When SnMgGe4O6 (Pmm2, No. 25) is calculated with r2SCAN+rVV10, the electron effective mass is 0.42 mₑ.

We ran SevenNet-l3i5+D3(BJ) (machine-learned potential) on cubic BiNa3 and found that its E_form is -0.42 eV atom⁻¹. When BiNa3 (P63/mmc) is measured, the formation enthalpy is -0.46 eV/atom (powder, experimental enthalpy quoted from thermochemical tables).

When the TiGeSi(010) surface (Fdd2, No. 43) (10.8 Å film) is calculated with r²SCAN, the N(E) within ~0.2 eV of EF is 0.610 states/eV per atom.

When a neutral V(Nb) center in Nb2TaBaO6 (Amm2, No. 38) (30-atom cell) is calculated with LDA, the avg. 1NN radial relaxation around the defect (+ outward, − inward) is 0.913 Å and the displacement d_max of the most displaced host atom is 2.179 Å.

We ran r2SCAN+rVV10 on a two-dimensional structure of AlB5N6 (Cm, No. 8) (1 layer) and found that its calculated electronic band gap is 3.85 eV.

We ran r²SCAN on a neutral N(i) center in ThCr2Si2-type Rh2BaAs2 (25-atom cell, from the pure elements) (remark: doubtful: it includes the strain energy of another functional's geometry) and found that its E_f is 1.83 eV.

When a N(C) center (3-fold site) in ZrSiC2 (P63mc, No. 186) (25% N) is calculated with WC, the calculated max. energy gap near EF is 0.319 eV and the calculated occupied-unoccupied gap is 0.000 eV.

We ran GGA-PBEsol on the AlGaP2(100) surface (P-4m2, No. 115) (9.7 Å film) and found that its electron affinity (EA) is 4.60 eV.

We ran GGA-PBEsol on the NbTa2Ge6(001) surface (C222, No. 21) (20.4 Å film) (remark: doubtful: it includes the strain energy of another functional's geometry) and found that its surface energy γ is 2.04 J m-2.

When the HfSiC2(11-20) surface (R3m, No. 160) (9.8 Å film) is calculated with HSE06@PBE, the calculated electronic band gap is 1.51 eV.

We ran rev-vdW-DF2 on NiCo2Si6 (P-3m1, No. 164) and found that its N(E) within ~0.2 eV of EF is 0.230 states/eV per atom.

We ran GGA-PBEsol on NbCa3O4 (Pm-3m, No. 221) and found that its volume per atom is 12.4 Å³ per atom.

We ran LDA on the L10 FeNi(110) surface (7.0 Å film) and found that its N(E) within ~0.2 eV of EF is 1.152 states/eV per atom, its spin polarisation in the vicinity of the Fermi level is -59.32 % and its largest local spin magnetic moment μ_spin is 2.957 μB.

When the AlB2-type ScB2(11-20) surface (7.8 Å film) is calculated with GGA-PBEsol, the N(E) within ~0.2 eV of EF is 0.356 states/eV per atom.

We ran r²SCAN on a neutral Fe vacancy (3-fold site) in ScRuFe2O6 (R3) (40-atom cell) and found that its N(E) within ~0.4 eV of EF is 0.259 states/eV per atom, its spin polarisation in the vicinity of the Fermi level is -73.75 %, its total magnetization of the cell is 2 μB and its largest local spin magnetic moment μ_spin is 3.754 μB.

When a two-dimensional structure of GaTe (R3m, No. 160) (1 layer) is calculated with rSCAN, the ionization potential (IP) is 5.57 eV. Measurements on GaTe (C2/m) find an ionisation energy of 4.95 eV.

We ran GGA-PBEsol on Cd substituting for Al in AlN (Cmc21) (under +3% of biaxial strain in the (10-10) plane, 12.5% Cd) and found that its total magnetization of the cell is 1 μB and its largest local spin magnetic moment μ_spin is 0.188 μB.

When a C(N) center (site 1 of 4) in Mg2GeSiN4 (Pc, No. 7) (1 in 16) is calculated with LDA, the a-axis lattice constant is 5.043 Å, the cell parameter along the b axis is 5.408 Å, the lattice parameter c is 8.243 Å, the average of the 4 shortest interatomic distances from the doping site is 2.017 Å and the relative change in volume per atom is 1.173 %.

We ran GGA-PBE on the (010) surface of HfZrH4 (C2/m) (5.3 Å film) and found that its N(E) within ~0.2 eV of EF is 0.333 states/eV per atom.

We ran PW91 on Ru3NbTa2 (P4/mmm, No. 123) and found that its N(E) within ~0.2 eV of EF is 0.745 states/eV per atom.

We ran HSE06@PBE on the AlBN2(010) surface (Cm, No. 8) (5.3 Å film) and found that its electron affinity (EA) is 2.69 eV.

We ran LDA on the elpasolite-type InAgCs2F6(110) surface (6.4 Å film) and found that its ionization potential (IP) is 6.57 eV.

We ran PBE+D3(BJ) on BiSb3Se4Te2 (Pm, No. 6) and found that its volume per atom is 28.5 Å³ per atom.

When the rutile-type SiO2(001) surface (5.4 Å film) is calculated with PW91, the ionization potential (IP) is 7.60 eV. When SiO2 (amorphous) is measured, the ionisation energy is 9.4 eV.

When ScSi2TaO8 (I-4m2, No. 119) is calculated with HSEsol, the calculated max. energy gap near EF is 5.122 eV and the calculated occupied-unoccupied gap is 5.122 eV.

When a slab cut parallel to the (110) plane of SnBeP2 (about 10 Å thick (on the ordered crystal's own axes)) is calculated with r²SCAN, the ionization potential (IP) is 5.42 eV.

We ran GGA-PBE on HfTiSi2 (Pmc21) and found that its N(E) within ~0.4 eV of EF is 0.370 states/eV per atom.

We ran GGA-PBE on a two-dimensional structure of NbSSe (R3m, No. 160) (2 layers) and found that its N(E) within ~0.2 eV of EF is 0.886 states/eV per atom.

We ran GGA-PBE on a P(C) center in Al2CS (R3m, No. 160) (1 in 7) (remark: doubtful: it includes the strain energy of another functional's geometry) and found that its substitution energy is -0.71 eV.

We ran AM05 on the (101) surface of NiRu (P4/mmm) (4.2 Å film) and found that its N(E) within ~0.2 eV of EF is 1.481 states/eV per atom.

We ran vdW-DF-cx on HfSiZrTiO8 (Pmm2, No. 25) and found that its volume per atom is 17.6 Å³ per atom.

We ran PW91 on the (101) surface of KFe2As2 (I4/mmm) (7.2 Å film) and found that its vacuum work function is 4.03 eV.